Simulation summary

When cubic Li₂CdSn [#225] is calculated with DFT-PBEsol, the a is 6.620 Å, the density ρ is 5.610 g/cc, the avg. NN distance r_NN is 2.866 Å and the avg. distance from Sn to its 8 NNs is 2.866 Å.
When MgCdZn2Se4 [Cm] is calculated with DFT-PBEsol, the a is 15.15 Å, the length of lattice vector b is 4.103 Å, the c-axis length is 7.146 Å, the density ρ is 4.914 g/cc, the avg. NN distance r_NN is 2.481 Å and the cell angle beta (conventional cell) is 117.4 degrees.
When rhombohedral InGaPSb [#160] is calculated with DFT-PBE, the a is 4.286 Å, the c-axis length is 21.42 Å, the density ρ is 4.929 g/cc, the avg. NN distance r_NN is 2.594 Å and the shortest interatomic contact is 2.557 Å.
We ran DFT-r2SCAN on monoclinic In₂GaP₃ [#8] and found that its a is 7.052 Å, its length of lattice vector b is 12.19 Å, its c-axis length is 4.056 Å, its density ρ is 4.566 g/cc, its avg. NN distance r_NN is 2.428 Å and its avg. distance from P to its 4 NNs is 2.493 Å.
We ran DFT-PBEsol on a (010) film of MgIn₂ (about 9 Å thick ({001} on the underlying tetragonal axes)) and found that its a is 3.357 Å, its length of lattice vector b is 10.30 Å, its avg. NN distance r_NN is 3.170 Å and its separation of the outermost nuclei along the surface normal is 6.575 Å.
When substitutional Mo on the Ta site (Mo(Ta)) (site 2 of 2) in monoclinic ordered Ta₀.₆Nb₀.₄ [#12] (1 in 15) is calculated with DFT (LDA), the a is 10.24 Å, the length of lattice vector b is 3.245 Å, the c-axis length is 7.235 Å, the average distance from the dopant site to its 8 nearest neighbors is 2.775 Å and the change in average atomic volume is -0.598 %.
We ran DFT-PBE on substitutional Cr on the Ti site (Cr(Ti)) in tausonite (SrTiO₃) (1 in 8) and found that its a is 3.930 Å, its average distance from the dopant site to its 6 nearest neighbors is 1.938 Å and its change in average atomic volume is -0.878 %.
When rhombohedral Mg₂SnGeO₆ [#146] is calculated with DFT-PBE, the a is 5.180 Å and the c-axis length is 13.79 Å.
When substitutional O on the C site (O(C)) in α-WC (under +0.5% of biaxial strain in the (0001) plane, 1 in 18) is calculated with DFT-PBE, the a is 2.939 Å, the c-axis length is 2.843 Å, the average distance from the dopant site to its 6 nearest neighbors is 2.247 Å and the change in average atomic volume is 0.037 %.
When substitutional S on the As site (S(As)) (site 1 of 2) in rhombohedral ordered AlP₀.₆As₀.₄ [#160] (1 in 8) is calculated with DFT-PBE, the a is 3.948 Å, the c-axis length is 48.17 Å, the average distance from the dopant site to its 4 nearest neighbors is 2.457 Å and the change in average atomic volume is -0.996 %.
When monoclinic KCu₃S₂ [#12] is calculated with DFT-PBEsol, the a is 14.37 Å, the length of lattice vector b is 3.828 Å and the c-axis length is 8.157 Å. Experiment gives KCu3S2 (C2/m) a = 14.773, b = 3.946, c = 8.182 Å (single crystal, X-ray diffraction, on the paper's own axes).
When substitutional W on the Mo site (W(Mo)) in hexagonal KMo₃Te₃ [#176] (8.33% W) is calculated with DFT-PBEsol, the a is 9.576 Å, the c-axis length is 4.567 Å, the average distance from the dopant site to its 10 nearest neighbors is 2.757 Å and the change in average atomic volume is 0.217 %.